{"formula": "tetragonal BaSrScTaO6", "sg": "I-4", "xc": "r²SCAN", "ΔH_f [eV per atom]": -3.5}
{"formula": "Bi2MgTe4", "sg": "R-3m", "xc": "Boltzmann equation in r²SCAN+rVV10", "smallest principal value of the lattice thermal conductivity tensor at room temperature from the Boltzmann transport equation with r²SCAN [W m-1 K-1]": 0.63, "mean relative spectral width of the phonon modes at room temperature from Boltzmann transport theory at the r²SCAN level [%]": 3.67, "r2SCAN BTE lattice thermal conductivity at room temperature, averaged over x, y and z [W m-1 K-1]": 1.45}
{"formula": "orthorhombic Ni6CrO8", "sg": "Cmmm", "xc": "HSE06", "maximum phonon frequency ω_max at Γ (HSE06, no NAC) [cm^-1]": 612, "HSE06 I_IR of the most intense line [km/mol per formula unit]": 1910, "HSE06 total integrated infrared absorption intensity per unit volume [km/mol per Å³]": 59.99, "strongest IR line intensity normalized to the sum of all IR intensities, calculated with HSE06 [%]": 22, "strongest IR-active phonon frequency from the HSE06 hybrid functional [cm^-1]": 440}
{"formula": "spinel LiTi2O4", "case": "double counting: following, bands: r2scan, kelvin: 600, wavelength: 633", "xc": "r²SCAN+DMFT at 600 K with no U on the anions, paramagnetic, from the conductivity under 0.5 eV", "plasma energy from the DMFT conductivity integrated up to 0.5 eV [eV]": 2.20}
{"formula": "tetragonal GaBi", "sg": "P4/nmm", "xc": "r²SCAN+rVV10", "ratio of the two largest principal plasma energies (smaller/larger)": 1, "α_sol (flat surface) [%]": 43, "visible light transmittance of a film 10 nm thick [%]": 14, "−ε′/ε″ (633 nm)": 0.00, "reflectance R at λ = 633 nm [%]": 52, "absolute reflectance anisotropy between polarizations at 633 nm [points]": 1}
{"formula": "Y6Zr3W3N16", "sg": "Pm", "xc": "r²SCAN", "mass per unit volume [g/cm³]": 6.23, "cohesive energy [eV per atom]": 6.62}
{"formula": "orthorhombic MgTa2N4", "sg": "Cmcm", "xc": "a photodiode's simulation (drift-diffusion, with HSE06's gap and AMSET on r²SCAN's bands)", "photodiode cut-off frequency [GHz]": 2.50, "bandwidth-efficiency product (BEP) [GHz]": 2.50, "saturation current density J_sat [A/cm²]": 11172.6, "quantum efficiency η at λ = 470 nm [%]": 100}
{"formula": "Lu2O3", "sg": "Ia-3", "xc": "r²SCAN", "mass per unit volume [g/cm³]": 9.51, "decomposition energy (negative if stable) [meV per atom]": -601, "cohesive energy [eV per atom]": 7.30, "lab value": "density 9.481 g/cm³ (cubic)"}
{"formula": "orthorhombic HfSnO4", "sg": "Cmmm", "case": "temperature: 300, mass of: Hf, mass: 118.7", "xc": "Boltzmann equation in r²SCAN, with Hf's mass set to 118.7", "Tr(κ_ph)/3 at room temperature from the phonon Boltzmann equation at the r2SCAN level, with one atomic species assigned a different mass [W m-1 K-1]": 35.14, "largest eigenvalue of κ_lat (r2SCAN, phonon BTE, T = 300 K, one element's mass altered) [W m-1 K-1]": 47.81, "r2SCAN BTE phonon thermal conductivity κ_ph in the direction of poorest heat conduction at room temperature, with one element assigned a different mass [W m-1 K-1]": 28.78, "lattice thermal conductivity anisotropy κ_max/κ_min at room temperature with one element's mass changed (BTE, r2SCAN)": 1.66, "isotopically pure average lattice thermal conductivity at room temperature (r2SCAN, BTE, one element's mass changed) [W m-1 K-1]": 35.91, "mean phonon Γ/ω at room temperature (r2SCAN BTE, atomic mass of one species altered) [%]": 1.04}
{"formula": "cubic Mg2NiZn", "sg": "Fm-3m", "xc": "r²SCAN", "mass per unit volume [g/cm³]": 4.72, "decomposition energy (negative if stable) [meV per atom]": 106, "cohesive energy [eV per atom]": 2.47, "DOS at E_F [per eV per atom]": 0.36}
{"formula": "rhombohedral NiGa12O19", "sg": "R-3", "case": "temperature: 300", "xc": "r²SCAN", "remark": "without scattering by spins", "lattice contribution to the thermal conductivity at room temperature, maximized over direction (Boltzmann equation, r2SCAN functional) [W m-1 K-1]": 8.12, "direction-averaged phonon thermal conductivity of the isotopically pure crystal at room temperature from the Boltzmann transport equation with r2SCAN [W m-1 K-1]": 7.63, "κ_lat along the a axis at room temperature from the phonon Boltzmann equation in r2SCAN [W m-1 K-1]": 7.33, "κ_ph(300 K) parallel to b from the Peierls–Boltzmann equation at the r²SCAN level [W m-1 K-1]": 7.33, "lattice thermal conductivity along the c axis at room temperature (BTE, r2SCAN) [W m-1 K-1]": 8.12}
{"formula": "rhombohedral Ba2Be2ZrO6", "sg": "R-3m", "xc": "HSE06", "computed E_g [eV]": 6.0}
{"formula": "tetragonal LiAgMgGeTe4", "sg": "I-4", "case": "gap: G0W0, wavelength: 248, period: 100, width: 30, height: 150", "xc": "Meep, on r²SCAN with the gap of G0W0@r²SCAN", "extinction ratio of the wire-grid polariser at a wavelength of 248 nm [dB]": 49.9, "wire-grid polarizer transmittance at 248 nm [%]": 41}
{"formula": "orthorhombic Pb3Hf2S7", "sg": "Cmc21", "xc": "r²SCAN", "r2SCAN-calculated ε_inf": 9.02}
{"formula": "tetragonal Ti2Nb3Cu2", "sg": "I4/mmm", "xc": "r²SCAN", "magnetic moment [μB per atom]": 0.0}
{"formula": "cubic NaBiSe2", "sg": "Fd-3m", "xc": "r²SCAN+rVV10", "ΔH_f [eV per atom]": -0.9}
{"formula": "hexagonal W2N", "sg": "P63/mmc", "xc": "r²SCAN", "volume [A^3/atom]": 12}
{"formula": "tetragonal InGa(211) slab", "sg": "P4/mmm", "xc": "PBEsol", "γ_surf [J/m²]": 0.5}
{"formula": "ZnHf2Zr3Ta2O16", "sg": "P1", "xc": "r²SCAN", "volume [A^3/atom]": 11}
{"formula": "RbIrNbO6", "sg": "Cm", "case": "temperature: 300", "xc": "r²SCAN", "relative weight of four-phonon processes in the scattering of heat-conducting phonons at room temperature (r2SCAN Boltzmann transport) [%]": 14.6, "phonon MFP at 50% of cumulative κ_L at room temperature from the Boltzmann transport equation with r2SCAN [nm]": 3.8}
{"formula": "rock-salt MgSe", "sg": "Fm-3m", "xc": "r²SCAN with independent particles and HSE06's gap, at 589 nm", "birefringence Δn at 589 nm for a photon energy below the direct gap": 0.000, "refractive index n at 589 nm (below the direct band gap)": 2.55}
{"formula": "Cs4KNiO4", "sg": "P21/c", "xc": "r²SCAN+U", "volume [A^3/atom]": 28}
{"formula": "orthorhombic Ta2O5", "sg": "Pmmn", "xc": "HSE06", "volume [A^3/atom]": 14, "lab value": "Ta2O5 (Pmmm): volume 12.73 Å³/atom (diffraction)"}
{"formula": "orthorhombic KBa3AgHgSb2(011) slab", "sg": "Pmm2", "xc": "r²SCAN", "γ_surf [J/m²]": 0.4}